{"compound": "rhombohedral NaLi2BiBr6", "space_group": "R3, no. 146", "system": "neutral Li vacancy (VLi) (site 2 of 2), 40-atom supercell", "method": "vdW-DF3-opt1", "calculated largest energy gap near the Fermi level [eV]": 3.252, "calculated ε(lowest unoccupied) − ε(highest occupied) [eV]": 0.000}
{"compound": "monoclinic Ba2BiNbO6", "space_group": "C2/c, no. 15", "system": "Ba-site Sr (SrBa) (site 2 of 2), site fraction 1/8", "method": "HSE", "calculated largest energy gap near the Fermi level [eV]": 3.718, "calculated ε(lowest unoccupied) − ε(highest occupied) [eV]": 3.718, "experiment": "Ba2BiNbO6 (double perovskite, R-3): band gap 2.8 eV (film, 300 K, UV-vis-NIR absorption)"}
{"compound": "orthorhombic CaV2O5", "space_group": "Pmmn, no. 59", "method": "DD-RSH-CAM", "remark": "doubtful", "calculated largest energy gap near the Fermi level [eV]": 4.931}
{"compound": "orthorhombic Ga4Al4P5As3", "space_group": "Pmm2, no. 25", "system": "neutral antisite P on the Ga sublattice (PGa) (site 2 of 4), 32-atom supercell", "method": "r²SCANh", "remark": "doubtful", "calculated largest energy gap near the Fermi level [eV]": 0.745, "total spin magnetic moment of the cell [μ_B]": 0.000}
{"compound": "cubic BaMgGe", "space_group": "P2_13, no. 198", "system": "neutral Mg self-interstitial (Mg_i), 24-atom supercell", "method": "DD-RSH-CAM+SOC", "calculated largest energy gap near the Fermi level [eV]": 0.244, "calculated ε(lowest unoccupied) − ε(highest occupied) [eV]": 0.000}
{"compound": "layered perovskite Rb2NiF4", "method": "DD-RSH-CAM", "remark": "doubtful", "calculated largest energy gap near the Fermi level [eV]": 10.43}
{"compound": "trigonal MgHgZnS3", "space_group": "P3m1, no. 156", "method": "DD-r²SCANH", "calculated largest energy gap near the Fermi level [eV]": 2.387, "calculated ε(lowest unoccupied) − ε(highest occupied) [eV]": 2.387}
{"compound": "orthorhombic Ga6AlP7", "space_group": "Imm2, no. 44", "system": "P-site Se (SeP) (site 4 of 4), site fraction 1/14", "method": "HSE", "calculated largest energy gap near the Fermi level [eV]": 2.016, "calculated ε(lowest unoccupied) − ε(highest occupied) [eV]": 0.000}